Simulation summary

Y2ZrScSn4 [Cm] by DFT-HSE06 → calculated band gap 0.0 eV
Ag2GeS3 [Cc], +0.5% biaxial strain in the (010) plane by DFT-r2SCAN → calculated smallest direct gap 0.855 eV; vs observed: unstrained Ag2GeS3 (Cmc21): smallest direct gap 2.13 eV (powder, UV-vis diffuse reflectance)
Al5P4As [I-4m2] by DFT-PBEsol → calculated smallest direct gap 1.500 eV
BeHgCdS3 [Imm2] by DFT-PBEsol → lowest optical phonon at the zone centre (negative if imaginary) 29.23 cm⁻¹
HfCoZn [Cmcm] by MACE-MPA-0 (machine-learned potential) (remark: without LO-TO splitting) → top optical phonon 250 cm-1
CaLaPd2Sb2 [P-3m1] by PET-OMat-S (machine-learned potential) → bulk modulus 63 GPa
Sc3In3AlN7 [R3m] by DFT-PBEsol (remark: doubtful) → mean electronic relative permittivity 9.552, long-wavelength refractive index (mean over directions) 3.091
SrCa3O4 [Pm-3m], +2% biaxial strain in the (001) plane by DFT-PBEsol → static permittivity 27
Cs3Rb3Au4I2 [C2/m] by DFT-PBEsol → shear modulus (Hill average) 4.61 GPa, Young's modulus (Hill average) 12.03 GPa, highest zone-centre vibration of the computed cell 96.69 cm⁻¹, energy of mixing from Cs3Au2I and Rb3Au2I in the Immm structure 1.829 meV/atom, Poisson's ratio (Hill average) 0.305, longitudinal speed of sound in a polycrystal 1.797 km/s
Zr3C2 [P-3m1], +1.5% biaxial strain in the (11-20) plane by rev-vdW-DF2 → lowest optical phonon at the zone centre (negative if imaginary) 117.4 cm⁻¹
Zn2HfO4 [C2/m] by DFT-r2SCAN → hole mass (harmonic mean over directions) 0.996 m_e
HfPdCuIn [F-43m], +1.5% biaxial strain in the (110) plane by DFT (LDA) → calculated band gap 0.0 eV
Mn3FeCo2Ni2 [C222] by PET-OMat-S (machine-learned potential) → bulk modulus 184 GPa
CuNb2Sb3 [P-4m2] by DFT-r2SCAN → density of states within about 0.2 eV of the Fermi level 0.549 states/eV per atom, shear modulus (Hill average) 79.24 GPa, Young's modulus (Hill average) 197.1 GPa, elastic constant C11 200.1 GPa, elastic constant C12 97.32 GPa, elastic constant C13 80.43 GPa
ZnIn4P4S [R3m] by GW (G0W0 from r2SCAN) → calculated band gap 1.4 eV
SrRh3Zn2 [P6/mmm] by SevenNet-0 (machine-learned potential) → energy of formation -0.4 eV/atom
TaNi5Al4 [P4/mmm] by DFT-PBEsol → bulk modulus 184 GPa
CsRbS [P4_2/mmc] by PBEsol+D3 → energy of formation -1.3 eV/atom
BaSi2 [P4_332], -2% biaxial strain in the (111) plane by DFT-r2SCAN → lowest optical phonon at the zone centre (negative if imaginary) 60.30 cm⁻¹
In4PAsBi2 [P-42m], on the lattice of In4PAsSb2 by SG4 → density of states within about 0.2 eV of the Fermi level 0.039 states/eV per atom
La3AuGa2 [P4/mmm] by DFT (LDA) → volume 25 Å³/atom
NaBiSe2 [R-3m] by DFT-PBEsol (remark: doubtful) → mean electronic relative permittivity 10.71, long-wavelength refractive index (mean over directions) 3.272
V2CuSi [P4/mmm], on the lattice of V2CuAl by DFT-HSE06 (remark: doubtful) → mean Fermi velocity 5.281 10⁵ m/s
ZnCd2C3N6 [C2/m], at 16 GPa by DFT-PBEsol → calculated smallest direct gap 2.512 eV